Calculated properties

When TiO2 (I41/amd) is measured, the thermal conductivity is 13.9 W/(m K) (film, 345 nm, in the basal plane, 295 K, beam-offset time-domain thermoreflectance).
Task: estimate the GGA-PBEsol result for anatase TiO2 (#141) (+1.6% uniaxial strain along [001]) (remark: doubtful: two programs disagree under PBEsol).
Answer: phonon thermal conductivity κph in the plane normal to c at 300 K 10.56 W/m·K

Q: What does GGA-PBEsol give for delafossite AgInO2 (R-3m) (remark: doubtful)?
A: The phonon thermal conductivity κph in the plane normal to c at 300 K is 14.85 W/m·K and the κL,c(300 K) is 21.59 W/m·K.

Task: estimate the r²SCAN result for Mg4CdZnO6 (#164).
Answer: phonon thermal conductivity κph in the plane normal to c at 300 K 11.63 W/m·K

Task: estimate the r²SCAN result for Li2SnF6 (#162) (remark: doubtful: two programs disagree under PBEsol).
Answer: phonon thermal conductivity κph in the plane normal to c at 300 K 4.406 W/m·K

When LiTaO3 (R3c) at ambient pressure is measured, the thermal conductivity is 4.2 W/(m K) (single crystal).
Task: estimate the r²SCAN result for LiNbO3-type LiTaO3 (at 15 GPa) (remark: doubtful).
Answer: phonon thermal conductivity κph in the plane normal to c at 300 K 11.00 W/m·K

Task: estimate the r²SCAN result for SrPbTe2 (R-3m) (remark: doubtful).
Answer: phonon thermal conductivity κph in the plane normal to c at 300 K 1.189 W/m·K